DFT results

According to DFT-r2SCAN, CaIrO3-type aluminium oxide has an atomic volume of 8.2 A^3/atom. Measurements on Al2O3 (R-3c) find a volume of 8.50 Å³/atom (diffraction).

At the DFT-r2SCAN level, rhombohedral NaLiBa$_{2}$F$_{6}$ (R-3, rhombohedral) shows a ρ of 5.02 g/cc and an E$_{coh}$ of 4.90 eV/atom.

According to r2SCAN+U, tetragonal CuFeCl$_{4}$ (P-42c, tetragonal) has an atomic volume of 24.8 A^3/atom.

According to DFT-HSE06, tetragonal BaReO$_{3}$N (P4$_{1}$, tetragonal) has a calculated minimum vertical gap between the valence and conduction bands of 4.48 eV, a calculated band gap including spin-orbit coupling of 4.37 eV and a ρ of 5.49 g/cc.

According to DFT-r2SCAN, orthorhombic MnVO$_{4}$ (Imma, orthorhombic) has a net magnetic moment μ of 0.00 μB per atom.

According to DFT-r2SCAN, rhombohedral IrZn (R-3m, rhombohedral) has a heat of formation of -0.08 eV/atom.

According to an optimally tuned hybrid (PBE-based), orthorhombic thallium calcium bromide (Cmcm, orthorhombic) has a tuned fraction of short-range exact exchange of 46.0 % and a position variance ⟨r²⟩ − ⟨r⟩² of the tuning Wannier function of 2.47 Å².

At the DFT-r2SCAN level, trigonal CsLuCd$_{3}$Te$_{5}$ (P3m1, trigonal) shows a heat of formation of -0.95 eV/atom.

According to r2SCAN+rVV10, hexagonal manganese monoselenide (P6$_{3}$mc, hexagonal) has a heat of formation of -0.90 eV/atom. As measured, MnSe (Fm-3m) has a formation enthalpy of -156 kJ/mol (give or take 0.054, at 298 K, by Knudsen effusion).

According to diffusion Monte Carlo on cohesion (with LDA's fixed nodes), rhombohedral (H$_{3}$O)I (R3m, rhombohedral) has an atomisation energy per atom calculated with diffusion QMC of 2.92 eV/atom.

At the DFT-r2SCAN level, orthorhombic LaIr$_{2}$B$_{2}$ (Fddd, orthorhombic) shows a heat of formation of -0.85 eV/atom.

According to DFT-r2SCAN, thiospinel MnSc$_{2}$S$_{4}$ has a ρ of 3.04 g/cc, a decomposition energy ΔE$_{d}$ (compound minus competing phases) of -14 meV atom⁻¹ and an E$_{coh}$ of 5.20 eV/atom. Experiment gives it a density of 3.03 g/cm³ (spinel, X-ray density, X-ray diffraction).